| Formula | Space group | System | experiment | Theory | Result |
|---|---|---|---|---|---|
| AgBaP | P-6m2, hexagonal | - | AgBaP (P63/mmc): volume 25.76 Å³/atom (diffraction) | PET-MAD-S 1.6 (machine-learned potential) | volume per atom 26.2 Å³ per atom |
| BiTlMgCl6 | P312, trigonal | - | - | N12 | ε∞ (isotropic average) 3.277; zero-frequency electronic refractive index (directional average) 1.810; Δn (ne − no) -0.074 |
| ilmenite-type NbLiO3 | - | +4.5% shear strain between [1-100] and [11-20] | - | PBEsol+DMFT | maximum long-time d-shell magnetic moment in the paramagnetic phase 0.000 μ_B; largest instantaneous d-shell magnetic moment 1.365 μ_B |
| ZnS | P3m1, trigonal | -2% biaxial strain in the (11-20) plane | unstrained ZnS (sphalerite, F-43m): band gap 3.6 eV | HSEsol | computed min. direct gap 3.278 eV |